crystal  space group  system  method  remark  result  experiment
hexagonal GaIn$_2$Mg$_6$  P$\bar{6}$2m  (10$\bar{1}$0) facet, 20.8 Å thick layer  DFT-r2SCAN  -  calculated band-gap energy 0.00 eV  -
rhombohedral PtBa$_2$Si  R3m  neutral Pt-site vacancy, 28-site supercell  optB86b-vdW  -  DOS within ~0.4 eV of E$_F$ 0.802 states/eV per atom  -
α-tellurium dioxide  P4$_1$2$_1$2  Re substituting for Te, 1/8 substitution  DFT-PBEsol  -  net spin magnetization integrated over the cell 3 μB  -
monoclinic Al$_2$In$_3$P$_3$Sb$_2$  Cm  N substituting for P (site 3 of 3), 1/9 substitution  DFT-HSE06  -  calculated width of the largest electronic gap close to E$_F$ 0.604 eV; calculated electronic gap between occupied and empty levels 0.604 eV  -
tetragonal Ga$_4$InAu$_3$Ba$_2$  P$\bar{4}$m2  neutral Ga-on-Au antisite (5-fold site), 30-site supercell  DFT-HSE06  -  DOS within ~0.4 eV of E$_F$ 0.396 states/eV per atom  -
orthorhombic InRh$_3$Mg$_2$  Cmmm  neutral In-site vacancy, 54-site supercell  HISS  -  DOS within ~0.4 eV of E$_F$ 0.347 states/eV per atom  -
tetragonal CoTiSi  P4/nmm  neutral Ti-site vacancy, 24-site supercell  DFT-r2SCAN  -  mean radial displacement of the defect's first coordination shell (positive outward) -0.021 angstrom; largest displacement of a host atom 0.110 angstrom  -
tetragonal Ti$_2$HfScSb$_2$  I4mm  -  DFT-PBEsol  without LO-TO splitting  highest phonon wavenumber at q = 0 (without LO–TO splitting) 298 cm^-1  -
LaMn2BSi2  P4/mmm  neutral La vacancy, 24-atom cell  DFT-r2SCAN  -  DOS within ~0.4 eV of E$_F$ 0.463 states/eV per atom; degree of spin polarisation around E$_F$ 7.51 %; net spin magnetization integrated over the cell 19.07 μB; maximum site-projected spin moment 2.525 μB  -
orthorhombic Sn$_2$PbTe$_3$  Immm  -  DFT-PBEsol  doubtful: the gap is so narrow that the bands may be crossed or inverted  calculated band-gap energy 0.04 eV  -
tetragonal Pd$_2$PrSi$_2$  I4/mmm  -  DFT-PBEsol  not the ground state  DOS within ~0.2 eV of E$_F$ 3.003 states/eV per atom; degree of spin polarisation around E$_F$ 79.60 %; maximum site-projected spin moment 1.844 μB  -
C15 ZrMo2  Fd-3m  W substituting for Mo, 6.25% W  DFT-r2SCAN  -  a-axis lattice constant 7.599 angstrom; average nearest-neighbor distance at the 6-coordinate dopant site 2.693 angstrom; relative variation of the volume per atom -0.061 %  -
orthorhombic SnPb$_2$Se$_3$  Cmmm  (100) facet, 9.1 Å thick layer  SCAN+rVV10  -  conduction band minimum below the vacuum level 3.76 eV  -
RuCo2NiAl4  C2  Mn substituting for Ru, 1 in 4  DFT-r2SCAN  doubtful: the cells may be in different spin or electronic states, so their differences needn't come from the stated change  DOS within ~0.4 eV of E$_F$ 0.321 states/eV per atom; degree of spin polarisation around E$_F$ 24.62 %; net spin magnetization integrated over the cell 7.176 μB  -
rhombohedral BiNb$_9$S$_{17}$  R3m  -  DFT (LDA)  -  DOS within ~0.4 eV of E$_F$ 0.490 states/eV per atom  -
L12 Ga$_3$Sc  -  Zn substituting for Ga, 1/24 substitution  vdW-DF2  doubtful: it includes the strain energy of another functional's geometry  substitutional energy 0.04 eV  -
PuBr3  Cmcm  -  rMS-RPBEl  doubtful: it includes the strain energy of another functional's geometry  E$_f$ -1.50 eV atom⁻¹  formation enthalpy -187.8 kcal/mol (298 K)
rhombohedral Sn$_2$In$_2$AuSb  R$\bar{3}$m  -  DFT-HSE06  -  DOS within ~0.2 eV of E$_F$ 0.356 states/eV per atom  -
tetragonal AuBa$_2$Sb  P4/mmm  -  DFT-r2SCAN  -  DOS within ~0.4 eV of E$_F$ 0.327 states/eV per atom  -
orthorhombic barium magnesium fluoride  Cmc2$_1$  (010) facet, 14.6 Å thick layer  BEEF-vdW  -  ionization potential 8.23 eV  -
rhombohedral GaIn$_4$N$_5$  R3m  neutral N-site vacancy (site 3 of 5), 30-site supercell  DFT-PBEsol  -  calculated width of the largest electronic gap close to E$_F$ 0.335 eV; calculated electronic gap between occupied and empty levels 0.000 eV  Ga0.2In0.8N (alloy, P63mc): band gap 0.98 eV (film, 10 K, photoluminescence)
tetragonal Pd$_6$TaTe  P4/mmm  Pt substituting for Pd (next to 8 Pd and 4 Ta), 1/24 substitution  TM  -  DOS within ~0.4 eV of E$_F$ 0.537 states/eV per atom  -
monoclinic MoLi$_2$OF$_5$  Cm  -  LMBJ  -  maximum site-projected spin moment 1.028 μB  -
monoclinic Ru$_2$Ta$_{16}$C$_9$  C2/m  middle one of the dopant pairs  HSEsol  doubtful: it includes the strain energy of another functional's geometry  energy change ΔE on forming the pair from isolated defects -0.169 eV  -